We ran r2SCAN (on a learned potential's structures, which DFT didn't relax again where its forces were small, with any size correction from that potential's own relaxations) on HfTiTaB6 [P6_3/mmc, No. 194] (ion: Cu, by: interstitial, directions: 1) and found that its activation energy for interstitial copper hopping is 1.65 eV.
When RbBaVS4 [P2_1/m, No. 11] is calculated with DFT (PBE), the atomic volume is 31.0 Å³/atom.
We ran rev-vdW-DF2 on LiTi2Cl6 [P-31m, No. 162] and found that its atomic volume is 20.7 Å³/atom.
Experimentally, SiC (R3m) has a volume of 10.36 Å³/atom (diffraction). When SiC [R-3m] is calculated with DFT (PBE), the atomic volume is 10.6 Å³/atom.
When Na3Mg2(CN2)2(N3)3 [C2/m, No. 12] is calculated with r2SCAN+rVV10, the enthalpy of formation is -0.40 eV atom⁻¹.
When CsAlS2 [P-43m, No. 215] is calculated with a fit to the RPA's screening (on r2SCAN's bands), the screening parameter is 1.12 Å⁻¹.
When BaY2PdO5 [P4/mbm, No. 127] is calculated with HSE06 hybrid DFT, the computed Eg (direct) is 4.05 eV.
We ran r2SCAN+U on RbMnClF3 [P-62m, No. 189] and found that its enthalpy of formation is -2.55 eV atom⁻¹.
We ran r2SCAN meta-GGA on BaCuGe2O6 [P-4] and found that its maximum local magnetic moment is 0.66 Bohr magnetons, its net magnetization is 0.00 T and its E(lowest non-FM order) − E(FM) is -4 meV per magnetic atom.
When RhAuCd2H2 [P4/mmm, No. 123] is calculated with r2SCAN meta-GGA, the K0 is 116 GPa.
When Gd2MnTiO6 [P21/c] is calculated with DFT (PBE), the maximum local magnetic moment is 6.76 Bohr magnetons, the net magnetization is 0.87 T and the E(lowest non-FM order) − E(FM) is -33 meV per magnetic atom.
We ran DFT (PBE) on zirconia [P4/nmm, No. 129] and found that its magnetization M is 0.00 μB/atom.
When Rb4Tl4CaO5 [C2/m, No. 12] is calculated with r2SCAN+rVV10, the mass per unit volume is 6.49 g/cm³, the decomposition energy ΔEd (compound minus competing phases) is 141 meV atom⁻¹ and the cohesive energy per atom is 3.37 eV atom⁻¹.
When GdIr4B [Cmmm] is calculated with r2SCAN meta-GGA, the maximum local magnetic moment is 7.02 Bohr magnetons, the net magnetization is 0.88 T, the abs(P(EF)) is 7 % and the E(lowest non-FM order) − E(FM) is 6 meV per magnetic atom.
When ScGa [Pm-3m, No. 221] is calculated with r2SCAN meta-GGA, the magnetization M is 0.00 μB/atom.
We ran HSE06 hybrid DFT on KNaSO4 [Ama2] and found that its computed band-gap energy is 6.67 eV.